First-principles data

At the DFT (PBEsol) level, Gd2S3-type Y2O3 (Pnma) shows a volume of 12.5 Å³/atom. Experiment gives Y2O3 (Ia-3) a volume of 14.91 Å³/atom (diffraction).
According to PET-OMat-S (machine-learned potential), FeP (I4/mmm) has a volume of 12.2 Å³/atom. Measurements on FeP (Pna21) find a volume of 11.65 Å³/atom (diffraction).